Q: What does r2SCAN meta-GGA give for Hf2CrAg (P4/mmm)?
A: The density of states within about 0.2 eV of the Fermi level is 0.860 states/eV per atom, the mean Fermi velocity is 3.242 10⁵ m/s, the shear modulus (Hill average) is 39.62 GPa, the Young's modulus (Hill average) is 108.2 GPa, the elastic constant C11 is 213.9 GPa and the elastic constant C12 is 97.26 GPa.

Task: estimate the DFT (PBEsol) result for A15 V3Si (uniaxial [110] strain of -0.5%).
Answer: density of states within about 0.2 eV of the Fermi level 1.506 states/eV per atom, energy relative to the unstrained cell -0.045 meV/atom and uniaxial stress, positive in tension -0.466 GPa

Q: What does r²SCAN+rVV10 give for Ca2Pd3Ga (R-3m)?
A: The density of states within about 0.2 eV of the Fermi level is 0.393 states/eV per atom.

Task: estimate the optB86b-vdW result for Ca2Zn4AlSn3 (C222) (remark: doubtful).
Answer: density of states within about 0.2 eV of the Fermi level 0.240 states/eV per atom

Measurements on unstrained Co0.5Pd0.5 (alloy, Fm-3m) find an ordered moment of 1.97 μB (for Co, magnetic diffuse neutron scattering).
Task: estimate the MS2 result for CoPd (Pmma) (+3% equibiaxial strain in (001)).
Answer: density of states within about 0.2 eV of the Fermi level 0.659 states/eV per atom, mean Fermi velocity 3.999 10⁵ m/s, spin polarisation near the Fermi level -57.12 % and largest spin moment on one atom 2.031 μB

Q: What does WC give for CdScBi (P4/nmm)?
A: The density of states within about 0.2 eV of the Fermi level is 0.512 states/eV per atom.

Task: estimate the r²SCAN-L result for NbAlCo2 (Amm2) (in the unit cell of NbIrCo2).
Answer: density of states within about 0.2 eV of the Fermi level 0.748 states/eV per atom

Task: estimate the r2SCAN meta-GGA result for CaYAg2Ga4 (Amm2) (uniaxial [100] strain of -1.5%).
Answer: density of states within about 0.2 eV of the Fermi level 0.289 states/eV per atom, energy relative to the unstrained cell 1.643 meV/atom and uniaxial stress, positive in tension -1.642 GPa

Task: estimate the DFT (PBEsol) result for Zr6AuBi2 (P-62m).
Answer: density of states within about 0.2 eV of the Fermi level 0.669 states/eV per atom, shear modulus (Hill average) 54.98 GPa, Young's modulus (Hill average) 142.7 GPa, elastic constant C11 194.2 GPa, elastic constant C12 90.26 GPa and elastic constant C13 85.38 GPa

Q: What does r2SCAN meta-GGA give for Ti2Cr2N3 (I4/mmm) (strained +2.25% in shear between [110] and [001])?
A: The density of states within about 0.2 eV of the Fermi level is 0.585 states/eV per atom, the energy relative to the unstrained cell is 2.071 meV/atom and the shear stress is 3.037 GPa.

Task: estimate the r2SCAN meta-GGA result for Y3Cu2In3 (P-62m).
Answer: density of states within about 0.2 eV of the Fermi level 0.534 states/eV per atom

Task: estimate the DFT (PBEsol) result for MgRuCuZn (Pmmm) (+3.6% (001) biaxial strain, out-of-plane dimension fixed).
Answer: density of states within about 0.2 eV of the Fermi level 0.496 states/eV per atom, mean Fermi velocity 3.843 10⁵ m/s, energy relative to the unstrained cell 31.60 meV/atom and mean in-plane stress, positive in tension 9.828 GPa

Q: What does DFT (PBEsol) give for RuCo4Al5 (Cmmm) (-1.6% equibiaxial strain in (001))?
A: The density of states within about 0.2 eV of the Fermi level is 0.333 states/eV per atom, the energy relative to the unstrained cell is 7.372 meV/atom and the mean in-plane stress, positive in tension is -6.090 GPa.

Q: What does DFT-LDA give for TaW2S4Se2 (Cm)?
A: The density of states within about 0.2 eV of the Fermi level is 0.352 states/eV per atom.

Task: estimate the HSE06 hybrid DFT result for Y3Au2Cd3 (P-62m) (remark: doubtful).
Answer: density of states within about 0.2 eV of the Fermi level 0.666 states/eV per atom

Task: estimate the r2SCAN meta-GGA result for MnIrO4 (P2/m) (remark: doubtful).
Answer: density of states within about 0.2 eV of the Fermi level 0.329 states/eV per atom, spin polarisation near the Fermi level 77.27 % and largest spin moment on one atom 2.834 μB

Q: What does DFT (PBEsol) give for NbMnNiAl (F-43m) (in the unit cell of NbMnIrAl)?
A: The density of states within about 0.2 eV of the Fermi level is 0.875 states/eV per atom, the mean Fermi velocity is 2.629 10⁵ m/s, the shear modulus (Hill average) is 52.85 GPa, the Young's modulus (Hill average) is 142.2 GPa, the elastic constant C11 is 188.4 GPa and the elastic constant C12 is 134.8 GPa.

Q: What does r²SCAN+rVV10 give for SnSi2C3 (P3m1)?
A: The density of states within about 0.2 eV of the Fermi level is 0.201 states/eV per atom.

Q: What does r2SCAN meta-GGA give for Ca2Co2SiN (Immm) (-1.5% equibiaxial strain in (010))?
A: The density of states within about 0.2 eV of the Fermi level is 0.472 states/eV per atom, the energy relative to the unstrained cell is 4.474 meV/atom and the mean in-plane stress, positive in tension is -2.869 GPa.

Task: estimate the DFT (PBEsol) result for Sc4SbTe4 (I4/m) (in the unit cell of Sc4AsTe4).
Answer: density of states within about 0.2 eV of the Fermi level 0.296 states/eV per atom

Q: What does DFT (PBEsol) give for LaY2RhPd2Si3 (Amm2)?
A: The density of states within about 0.2 eV of the Fermi level is 0.441 states/eV per atom.

Task: estimate the DFT-LDA result for MnCu2B4 (Immm).
Answer: density of states within about 0.2 eV of the Fermi level 0.456 states/eV per atom, spin polarisation near the Fermi level -15.44 %, largest spin moment on one atom 1.465 μB, magnetocrystalline anisotropy (positive for an easy axis) 0.017 meV/atom, magnetocrystalline anisotropy per volume (positive for an easy axis) 0.344 MJ/m³ and orbital moment of the most magnetic element -0.019 μB

Q: What does AM05 give for HfBi2Sb (Cmc2_1)?
A: The density of states within about 0.2 eV of the Fermi level is 0.494 states/eV per atom.

Task: estimate the BEEF-vdW result for Ag5CoAl4 (P4/mmm).
Answer: density of states within about 0.2 eV of the Fermi level 0.576 states/eV per atom, spin polarisation near the Fermi level -41.07 % and largest spin moment on one atom 1.477 μB